Simulation summary

## Y3GaN4 (R-3m)
DFT-HSE06 results
calculated lowest direct band-gap energy E_dir: 2.404 eV

## CsRbPtCl6 (F-43m)
revPBE results
calculated lowest direct band-gap energy E_dir: 1.991 eV

## FeSi-type osmium monosilicide
HSE06@PBE results
calculated lowest direct band-gap energy E_dir: 0.978 eV
measured: band gap 0.34 eV (cubic FeSi type, 300 K)

## InB2P3 (R3), +1% biaxial strain in the (11-20) plane
HSE06@PBE results
calculated lowest direct band-gap energy E_dir: 1.262 eV

## In5AlSb6 (Cm)
DFT-r2SCAN results
calculated lowest direct band-gap energy E_dir: 0.306 eV

## cubic CsPbBr3 (Pm-3m)
GW (G0W0 from PBE) results
calculated lowest direct band-gap energy E_dir: 2.722 eV

## ScInN2 (P3m1)
PW91 results
calculated lowest direct band-gap energy E_dir: 1.474 eV

## ordered MoS1.5Se0.5 (P3m1), -3% uniaxial strain along [0001], other dimensions held
PBE0@PBE results
calculated lowest direct band-gap energy E_dir: 2.449 eV

## Zn3SeTe2 (P3m1)
DFT-r2SCAN results
calculated lowest direct band-gap energy E_dir: 1.015 eV

## Sn2SiGeO8 (Immm), -2.25% biaxial strain in the (001) plane
DFT-PBEsol results
calculated lowest direct band-gap energy E_dir: 2.010 eV

## corundum-type gallium sesquioxide
HSE06@PBE results
calculated lowest direct band-gap energy E_dir: 4.614 eV
measured: smallest direct gap 5.32 eV (corundum)

## wurtzite InP (P63mc), +2% biaxial strain in the (0001) plane
GW (G0W0 from PBE) results
calculated lowest direct band-gap energy E_dir: 1.185 eV
measured: InP (P63mc): band gap 1.42 eV (nanostructure, 300 K, photoluminescence)

## corundum-type Mg4Ta2O9 (P-3c1), -1.5% biaxial strain in the (11-20) plane
HSE06@PBE results
calculated lowest direct band-gap energy E_dir: 6.046 eV

## In5NP3As (Imm2)
DFT-r2SCAN results
calculated lowest direct band-gap energy E_dir: 0.200 eV

## Ba2BiTaO6 (R-3), -3% biaxial strain in the (0001) plane
GW (G0W0 from PBE) results
calculated lowest direct band-gap energy E_dir: 3.505 eV
measured: Ba2BiTaO6 (R-3): band gap 3.2 eV (film, 40 nm, optical absorption)

## CsCNS (Pnma), +1% biaxial strain in the (001) plane, other dimensions held
HSE06@PBE results
calculated lowest direct band-gap energy E_dir: 5.412 eV